Computed values

1. PdNiGe (P4/nmm), -0.75% equibiaxial strain in (110): PBEsol average DOS within approximately ±0.2 eV of the Fermi level 0.164 states/eV per atom, E_strain 1.604 meV/atom, average of the two in-plane principal stresses (tension taken as positive) -2.631 GPa
2. Ti5VAu2 (P-4m2): PBEsol average DOS within approximately ±0.2 eV of the Fermi level 0.828 states/eV per atom, Hill-averaged shear modulus GH 86.82 GPa, E_VRH 221.0 GPa, elastic modulus C11 298.7 GPa, elastic modulus C12 88.68 GPa, elastic modulus C13 93.03 GPa
3. Ga2AlN2As (P3m1), with the lattice vectors of Ga2AlN2P: OFR2 average DOS within approximately ±0.2 eV of the Fermi level 0.151 states/eV per atom
4. SrMgAgSn2 (I-4m2), +1.5% axial strain in the [001] direction: OFR2 average DOS within approximately ±0.2 eV of the Fermi level 0.220 states/eV per atom, E_strain 1.890 meV/atom, uniaxial stress σ (positive in tension) 1.314 GPa
5. Li2PtSn (F-43m): r2SCAN+SOC average DOS within approximately ±0.2 eV of the Fermi level 0.322 states/eV per atom, average vF 9.500 10⁵ m/s, unscreened plasma energy averaged over polarisation directions 7.114 eV, ρ0λ averaged over transport directions 9.559 10⁻¹⁶ Ω m²
6. FeO (iron(II) oxide) (P42/mmc): MS-B86bl (remark: not the ground state) average DOS within approximately ±0.2 eV of the Fermi level 0.405 states/eV per atom, average vF 2.558 10⁵ m/s, spin polarisation of the electronic states near the Fermi level -35.30 %, highest spin magnetic moment among all atomic sites 1.837 μB [experiment: FeO (Fm-3m): ordered moment 4.03 μB (for Fe, for the composition Fe₀.₉₉O, at 8 K, by neutron diffraction, on a powder)]
7. WPt2Cu (P4/mmm): SG4 average DOS within approximately ±0.2 eV of the Fermi level 0.457 states/eV per atom, average vF 5.516 10⁵ m/s
8. Zr4C2SbTe (P-6m2): rVV10 average DOS within approximately ±0.2 eV of the Fermi level 0.410 states/eV per atom
9. ordered AuBr1.5Cl0.5 (Pm), external pressure of 8 GPa: HISS (remark: doubtful: the run may have ended in a false, metastable or unconverged electronic or spin state) average DOS within approximately ±0.2 eV of the Fermi level 0.411 states/eV per atom
10. NbTaW2Si2 (Fmm2): OFR2 average DOS within approximately ±0.2 eV of the Fermi level 0.740 states/eV per atom
11. Zr2WV3 (R-3m), on the lattice of Zr2WMo3: vdW-DF2 average DOS within approximately ±0.2 eV of the Fermi level 2.177 states/eV per atom
12. CaHgNi4 (F-43m): LDA average DOS within approximately ±0.2 eV of the Fermi level 1.261 states/eV per atom, highest spin magnetic moment among all atomic sites 0.000 μB, spin polarisation of the electronic states near the Fermi level -10.28 %